InY7O12 [Pm] | PBEsol | volume 12.5 A^3/atom
AuCoO2 [R-3m] | PET-OMAD-S (machine-learned potential) | volume 10.7 A^3/atom
Ba2CuSe3 [Immm] | HISS | volume 30.1 A^3/atom
Mo4Se5Te3 [P3m1] | optB88-vdW | volume 23.3 A^3/atom
AgPtMg2 [Fm-3m] | r²SCAN | volume 16.6 A^3/atom
AlIn3PAs3 [Pmm2], at 4 gigapascals | HSE06 | volume 24.9 A^3/atom
K2Te [Fm-3m], +3% uniaxial strain parallel to [001] | LDA | volume 41.6 A^3/atom; vs measured: unstrained K2Te (Fm-3m): volume 45.15 Å³/atom (diffraction)
MnTaTe4 [P2/m] | r²SCAN+rVV10 | volume 27.9 A^3/atom